First-principles data

trigonal Mn3Ge2Te5 (P-3m1, No. 164) by r2SCAN+rVV10 → density 6.30 g/cm³, energy above competing phases 35 meV/atom, cohesive energy 3.43 eV/atom
tetragonal CaAu2O4 (I41/a, No. 88) by HSE06 → formation energy -1.02 eV per atom
monoclinic AgAuCl2 (C2/m, No. 12) by HSE06 → calculated band gap 2.85 eV
Zn(OH)2 (P212121) by r2SCAN+rVV10 → formation energy -1.30 eV per atom [experiment: formation enthalpy -641.9 kJ/mol (single crystal, 298 K)]
monoclinic silicon(IV) oxide (C2/m, No. 12) by r2SCAN+rVV10 → volume 12.4 Å³ per atom [experiment: SiO2 (P3221): volume 13.03 Å³/atom (diffraction)]
orthorhombic Nd3GaO6 (Cmc21, No. 36) by r2SCAN → electronic permittivity 4.00, lowest optical vibration at Γ 70 cm⁻¹, highest vibration at Γ, with the longitudinal shift 658 cm⁻¹, mean frequency of the polar vibrations 222 cm⁻¹
monoclinic Na2Ge3P3 (C2/m, No. 12) by r2SCAN, of the electrons alone, at long wavelengths → birefringence 0.533, refractive index 2.834
monoclinic Li2TiWO6 (Pc, No. 7) by HSE06 → calculated band gap 3.70 eV
rhombohedral NbTcO6 (R3, No. 146) by vdW-DF-cx → formation energy -1.87 eV per atom
cubic Ir2FeGa (Fm-3m, No. 225) by r2SCAN → largest atomic moment 3.40 μB, magnetisation 0.97 T, size of the spin polarisation at Fermi level 69 %, lead of parallel spins over the best other order 32 meV per magnetic atom
tetragonal SrRhBi3 (I4mm, No. 107) by r2SCAN → highest vibration at Γ, without the longitudinal shift 164 cm⁻¹, lowest optical vibration 43 cm⁻¹, frequency of Sr in step with its own copies 63 cm⁻¹
orthorhombic AcNiSn3 (Cmmm, No. 65) by r2SCAN → mean absorption of a small sphere in water from 700 to 1350 nm 4.8 μm² per μm³, mean absorption of a small sphere in water from 400 to 700 nm 14.6 μm² per μm³